Simulation summary

compound; space group; system; functional; volume [Å³/atom]; expt.
GaAs; P63/mmc; -; PET-MAD-S 1.6 (machine-learned potential); 19.2; GaAs (F-43m): volume = 22.59 Å³/atom (diffraction)
NiCo2RuSi8; C2/m; under 9 GPa pressure; PBE; 12.9; -
ZnMg3Se4; Cmmm; -; PBE+D3; 20.0; -
WIrO5; Amm2; (001)-plane biaxial strain: +1.6%; MACE-MPA-0 (machine-learned potential); 14.0; -
InC; P63mc; -; SevenNet-0 (machine-learned potential); 17.5; -
Ti3WSi8; Cm; -; r²SCAN; 14.0; -
mikasaite (Fe2S3O12); -; -; MACE-MPA-0 (machine-learned potential); 13.6; volume = 12.77 Å³/atom (diffraction)
Co3NiSi8; Cmmm; -1.6% biaxial strain in the (001) plane; PET-MAD-S 1.6 (machine-learned potential); 12.3; -
NbAs; P-6m2; -; PBE; 17.7; NbAs (I41md): volume = 17.39 Å³/atom (diffraction)
B3P2N; Cmc21; -; r²SCAN; 9.7; -
MoWGeSi3; Amm2; +1% axial strain in the [100] direction; PBE; 14.2; -
Ti2ZrHfO8; P2; +1% axial strain in the [010] direction; PET-OMat-S (machine-learned potential); 11.6; -
InAu2; I4/mmm; -; PBEsol+D3(BJ); 18.0; -
Al6Cu2Rh; P2/m; -; PBEsol; 16.2; -
RuFe; Cmmm; at 16 GPa; PBE; 12.4; -
bcc Au; -; -; LAK; 19.3; Au (Fm-3m): volume = 16.96 Å³/atom (diffraction)
Si5C3; Pm; +1% uniaxial strain along [100]; GFN1-xTB (tight binding); 13.8; -
GaP; R-3m; at 12 GPa; r2SCAN+D3(BJ); 18.2; GaP (F-43m) at ambient pressure: volume = 20.24 Å³/atom (diffraction)
wurtzite BN; -; -; r2SCAN+rVV10; 5.9; BN (F-43m): volume = 5.91 Å³/atom (diffraction)
CoAs2; Pnnm; -; RPBE; 16.0; CoAs2 (P21/c): volume = 15.42 Å³/atom (diffraction)
MgHfSi2O7; C2; -; PBE; 11.8; -
NaGaSi2O6; C2/c; +2.25% uniaxial strain along [100]; PBE; 11.1; unstrained NaGaSi2O6 (C2/c): volume = 10.41 Å³/atom (190 K, diffraction)
In3La; Pm-3m; -; PBEsol; 25.9; -
HgZnTe2; R3m; (0001)-plane biaxial strain: +2%; LDA+U; 30.9; -